Simulation summary

1. tetragonal InS [#140], +0.75% uniaxial strain parallel to [110]: PET-OMat-S (machine-learned potential) volume 26 Å³/atom [expt.: unstrained InS (Pnnm): volume 23.29 Å³/atom (diffraction)]
2. rhombohedral ordered SnTe1.5S0.5 [#166]: PBEsol volume 30 Å³/atom
3. AuCu3-type Pb3La, (001) in-plane biaxial strain of -2%: PET-OMAD-S (machine-learned potential) volume 29 Å³/atom [expt.: unstrained Pb3La (Pm-3m): volume 29.52 Å³/atom (diffraction)]
4. tetragonal Zr2AlKO6 [#123]: MACE-MPA-0 (machine-learned potential) volume 14 Å³/atom
5. D022 Pd3Nb: LAK volume 16 Å³/atom [expt.: volume 14.90 Å³/atom (diffraction)]
6. tetragonal GeOS [#129]: LDA+U volume 13 Å³/atom
7. trigonal ordered Na0.5Li0.5S [#156], (0001) in-plane biaxial strain of +0.75%: PET-OMat-S (machine-learned potential) volume 20 Å³/atom
8. tetragonal TiHfPb2O6 [#123], under 2.5 GPa pressure: LDA volume 13 Å³/atom
9. CdHgZn2S4 [P3m1]: SevenNet-0 (machine-learned potential) volume 23 Å³/atom
10. orthorhombic NbTaO5 [#26], (010) in-plane biaxial strain of +1.5%: PBE volume 18 Å³/atom
11. alpha-MnTe [P63/mmc], -1.5% uniaxial strain along [0001]: PBE volume 23 Å³/atom [expt.: unstrained MnTe (P63/mmc): volume 26.62 Å³/atom (diffraction)]
12. hexagonal ZnTe [#194]: PBEsol volume 23 Å³/atom [expt.: ZnTe (F-43m): volume 28.22 Å³/atom (diffraction)]
13. B2 RuZr: PET-OMat-S (machine-learned potential) volume 17 Å³/atom [expt.: volume 17.16 Å³/atom (diffraction)]
14. orthorhombic VZrN2 [#47]: PBE volume 11 Å³/atom
15. tetragonal Pb3S2Se [#139]: LDA volume 25 Å³/atom
16. rhombohedral HfV4CN4 [#160]: r2SCAN volume 9 Å³/atom
17. tetragonal TiSrN2 [#129], under 15 GPa pressure: PBEsol volume 13 Å³/atom
18. monoclinic ordered W0.25Mo0.75O3 [#6]: rev-vdW-DF2 volume 13 Å³/atom
19. rhombohedral TaLaP2Br2 [#166]: PBE volume 25 Å³/atom
20. Ni4Ag5Sn3 [P3m1], at 6 GPa: PET-OMat-S (machine-learned potential) volume 16 Å³/atom
21. RbAu [Pm-3m]: PBEsol volume 33 Å³/atom [expt.: volume 34.41 Å³/atom (293 K, diffraction)]
22. tetragonal In6P3As2Sb [#115], under 2 GPa pressure: PBEsol volume 27 Å³/atom
23. rhombohedral Al5Cu5Ru2 [#146], (0001) in-plane biaxial strain of +2%: PET-OMat-S (machine-learned potential) volume 14 Å³/atom
24. orthorhombic RbCsSiBrI5 [#44], (001) in-plane biaxial strain of +1.6%: r2SCAN volume 42 Å³/atom
25. monoclinic WTa2CN2 [#6], +2.4% uniaxial strain parallel to [001]: PET-OMat-S (machine-learned potential) volume 12 Å³/atom
26. monoclinic Pd2Ni3PtSi2 [#6]: PBE volume 13 Å³/atom
27. beta-Si3N4 [#176], (0001) in-plane biaxial strain of +0.75%: PBE volume 11 Å³/atom [expt.: unstrained Si3N4 (P63/m): volume 10.42 Å³/atom (diffraction)]
28. tetragonal LaCa2CP [#99], (001) in-plane biaxial strain of +1.5%: PBEsol volume 25 Å³/atom
29. monoclinic VTi2ZrO8 [#8]: PBEsol volume 12 Å³/atom
30. hexagonal Mo2TiN3 [#194]: r2SCAN volume 10 Å³/atom
31. hexagonal Ag5Eu [#191], (0001) in-plane biaxial strain of -0.5%: PBE volume 22 Å³/atom [expt.: unstrained Ag5Eu (P6/mmm): volume 21.17 Å³/atom (diffraction)]
32. cubic ordered SnS0.5Se0.5 [#227]: revPBE volume 27 Å³/atom